| compound | space group | system | observed | method | theoretical bandgap energy [eV] |
|---|---|---|---|---|---|
| HgS3Zn2 | No. 156 | - | - | DFT-HSE06 | 1.7 |
| PdSe6WZr | No. 8 | - | - | HSE06+D3(BJ) | 0.0 |
| Cu2GeSSe2 (100) surface | No. 36 | 17.3-Å-thick slab | - | HSEsol+SOC | 1.3 |
| GeNiPt5Si2 (100) surface | No. 119 | 7.8-Å-thick slab | - | DFT-HSE06 | 0.0 |
| Y2Cu2GeSn | P3m1 | (11-20) surface, 6.5 Å film | - | DFT (LDA) | 0.0 |
| Cl2OPdPt | No. 15 | - | - | BLYP | 0.6 |
| Cu2HgGeS4 | Fmm2 | - | Cu2HgGeS4 (high-temperature orthorhombic, Pmn21): band gap 1.6 eV | DFT (LDA) | 0.0 |
| AlN2Y (100) surface | No. 33 | 11.9-Å-thick slab | - | DFT-r2SCAN | 1.7 |
| NaCl-type sodium hydride | - | - | - | GW (G₀W₀@PBE) | 6.1 |
| As3Sb5Sc10Se2 | No. 6 | - | - | DFT-PBEsol | 0.0 |
| Cd4S5Sn | No. 139 | - | - | DFT-PBEsol | 0.0 |
| BN (boron nitride) | No. 42 | - | BN (h-BN, P63/mmc): band gap 5.9 eV (approximate) | SCAN | 3.8 |
| CoGeMg (100) surface | No. 129 | 17.3-Å-thick slab | - | HISS | 0.0 |
| ordered Sc0.6Ga0.4N | - | (001)-oriented slab, film thickness ~8 Å, {110}-oriented with respect to the parent cubic axes | - | HISS+SOC | 1.4 |
| BiSb3Te6 (100) surface | No. 44 | 6.5-Å-thick slab | bulk BiSb3Te6 (alloy, R-3m): band gap 0.17 eV (FTIR absorption edge) | HISS | 0.0 |
| CoPd (10-10) surface | No. 164 | 9.1-Å-thick slab | bulk Pd0.5Co0.5 (alloy): band gap 0 eV (metallic, no gap) | DFT-HSE06 | 0.0 |
| PS3Zn | No. 148 | freestanding sheet, 4-layer | bulk PS3Zn (C2/m): band gap 3.5 eV | DFT (LDA) | 1.9 |
| InPd2Ti2 (100) surface | No. 127 | 7.4-Å-thick slab | - | DFT (LDA) | 0.0 |
| ordered Ta0.5Nb0.5W (110) surface | No. 123 | 4.5-Å-thick slab | - | HSEsol+SOC | 0.0 |
| PtTe2 (platinum ditelluride) | No. 186 | - | PtTe2 (1T monolayer, P-3m1): band gap 0.51 eV (monolayer, film, scanning tunneling spectroscopy) | DFT (LDA) | 0.0 |
| ordered ZnS0.25Se0.75 (010) surface | No. 8 | 9.8-Å-thick slab | - | DFT-PBEsol | 1.9 |
| AgF2Ni (11-20) surface | No. 166 | 7.3-Å-thick slab | - | HISS | 0.0 |
| Cu2ZnSiSe4 (copper zinc silicon selenide) | No. 1 | - | Cu2ZnSiSe4 (wurtz-stannite, Pmn21): band gap 2.15 eV (indirect, E perpendicular to c, extrapolated to 0 K) | rMS-RPBEl | 0.5 |
| AsScTeY (11-20) surface | No. 160 | 10.0-Å-thick slab | - | HSEsol | 0.0 |